Calculated properties

When AuGaSe2O8 in C2/m, monoclinic is calculated with HSE12s (remark: without LO-TO splitting), the top zone-centre optical mode is 1024 cm^-1. When ZnLu2O4 in Fd-3m, cubic is calculated with GGA-PBEsol (remark: without LO-TO splitting), the top zone-centre optical mode is 575 cm^-1. When TiPd7 in I4/mmm (-1.2% biaxial strain in the (100) plane) is calculated with r²SCAN (remark: without LO-TO splitting), the top zone-centre optical mode is 229 cm^-1. When 27R-SiC (uniaxial strain ∥ [1-100]: -1.5%) is calculated with MEAM (force field) (remark: without LO-TO splitting), the top zone-centre optical mode is 1205 cm^-1. As measured, unstrained SiC (3-layer polytype, F-43m) has a highest zone-centre phonon of 795 cm⁻¹ (Raman). We ran GFN1-xTB (tight binding) on Ga2Al3P5 in I-4m2 (at 3 GPa) (remark: without LO-TO splitting) and found that its top zone-centre optical mode is 434 cm^-1. We ran HSE on AuInPd2 in P4/mmm, tetragonal (remark: without LO-TO splitting) and found that its top zone-centre optical mode is 165 cm^-1. We ran optB86b-vdW on PtGe2 in Fm-3m, cubic (remark: without LO-TO splitting) and found that its top zone-centre optical mode is 163 cm^-1. We ran PET-MAD-S 1.6 (machine-learned potential) on Mg2CuSn in F-43m, cubic (remark: without LO-TO splitting) and found that its top zone-centre optical mode is 264 cm^-1. We ran r²SCAN on cubic Cs2AgBiCl6 (-1.6% (001) biaxial strain) (remark: without LO-TO splitting) and found that its top zone-centre optical mode is 286 cm^-1. As measured, unstrained Cs2AgBiCl6 (Fm-3m) has a highest zone-centre phonon of 282 cm⁻¹ (powder, Raman). When BAl3N3P in Amm2, orthorhombic is calculated with r²SCAN (remark: without LO-TO splitting), the top zone-centre optical mode is 813 cm^-1. We ran GGA-PBEsol on BaHfAs2O8 in C2/m, monoclinic (fixed BaHfP2O8 cell) (remark: without LO-TO splitting) and found that its top zone-centre optical mode is 955 cm^-1. When Ta2V3 in Fmmm is calculated with SevenNet-0 (machine-learned potential) (remark: without LO-TO splitting), the top zone-centre optical mode is 245 cm^-1. We ran GGA-PBEsol on InSb in Cmcm, orthorhombic (remark: without LO-TO splitting) and found that its top zone-centre optical mode is 134 cm^-1. Experimentally, InSb (zinc blende, F-43m) has a highest zone-centre phonon of 180 cm⁻¹ (Raman spectroscopy). We ran r²SCAN+D3(BJ) on TeSe3O8 in Ama2 (remark: without LO-TO splitting) and found that its top zone-centre optical mode is 911 cm^-1. When MgYZnGa in F-43m, cubic (fixed MgYAuGa cell) is calculated with r²SCAN (remark: without LO-TO splitting), the top zone-centre optical mode is 208 cm^-1. When TiSnSe2Te2 in C2/m, monoclinic is calculated with optB88-vdW (remark: without LO-TO splitting), the top zone-centre optical mode is 238 cm^-1. We ran LDA on LiCu2Si in Fm-3m (at 20 GPa) (remark: without LO-TO splitting) and found that its top zone-centre optical mode is 536 cm^-1. When ordered ZrSiTe0.5Se0.5 in P4mm, tetragonal (+1% (110) biaxial strain) is calculated with PET-OMAD-S (machine-learned potential) (remark: without LO-TO splitting), the top zone-centre optical mode is 313 cm^-1. When B2 RhAl in Pm-3m, cubic (uniaxial strain ∥ [110]: +1%) is calculated with GGA-PBEsol (remark: without LO-TO splitting), the top zone-centre optical mode is 295 cm^-1. We ran r²SCAN+D3(BJ) on cubic spinel CdIn2O4 (remark: without LO-TO splitting) and found that its top zone-centre optical mode is 609 cm^-1. When ScAgO2 in P63/mmc, hexagonal (under 4 GPa) is calculated with PET-OMAD-S (machine-learned potential) (remark: without LO-TO splitting), the top zone-centre optical mode is 697 cm^-1. When Ba2AlNbO6 in Fm-3m, cubic is calculated with HSE (remark: without LO-TO splitting), the top zone-centre optical mode is 781 cm^-1. We ran r²SCAN+D3(BJ) on ordered BBr0.5I2.5 in Pm, monoclinic (under 8 GPa) (remark: without LO-TO splitting) and found that its top zone-centre optical mode is 774 cm^-1. When ordered CdGeAs0.5P1.5 in C2, monoclinic (uniaxial strain ∥ [100]: -2%) is calculated with GGA-PBEsol (remark: without LO-TO splitting), the top zone-centre optical mode is 378 cm^-1.